Computed values

InCuO (Pma2, No. 28) by PBE => volume per atom 18.1 Å3/atom
ordered Si₀.₅Sn₀.₅ (R3m, No. 160) by r²SCAN => volume per atom 27.2 Å3/atom
wurtzite zinc selenide (P6₃mc, No. 186) by Stillinger-Weber (force field) => volume per atom 22.8 Å3/atom [experiment: volume 22.39 Å³/atom (diffraction)]
rutile molybdenum dioxide, 5 GPa, relaxed from P-421m by PET-OMat-S (machine-learned potential) => volume per atom 11.7 Å3/atom [experiment: MoO2 (P42/mnm) at ambient pressure: volume 11.02 Å³/atom (diffraction)]